DFT results

Formula; Symmetry; Functional; C33 [GPa]; C44 [GPa]; C66 [GPa]; experiment
geikielite (MgTiO3); R-3; SCAN; 288; 88.3; 102; -
AlB2-type ZrB2; -; revTPSS; 455; 274; 266; C33 = 436 GPa (single crystal, 300 K, rectangular parallelepiped resonance), C44 = 247.5 GPa (single crystal, 300 K), C66 = 255.4 GPa (single crystal, 300 K, rectangular parallelepiped resonance)
Mn2BaP2; I4/mmm; rev-vdW-DF2; 121; 54.2; 82.4; -
In5CoCe; P4/mmm; revPBE; 111; 33.4; 42.2; -
rhombohedral B4C; -; MS2; 562; 159; 208; -
ordered chalcopyrite SnZnP2; -; LAK; 114; 56.4; 57.0; -
α-Ti; P63/mmc; PBE+D3; 204; 44.4; 50.4; C33 = 181 GPa (α (hcp), single crystal, 298 K), C44 = 46.7 GPa (hcp), C66 = 35.2 GPa (single crystal)
phenacite (Be2SiO4); -; revPBE; 356; 84.2; 88.1; C33 = 391 GPa, C44 = 91.4 GPa (phenacite, single crystal, 298 K)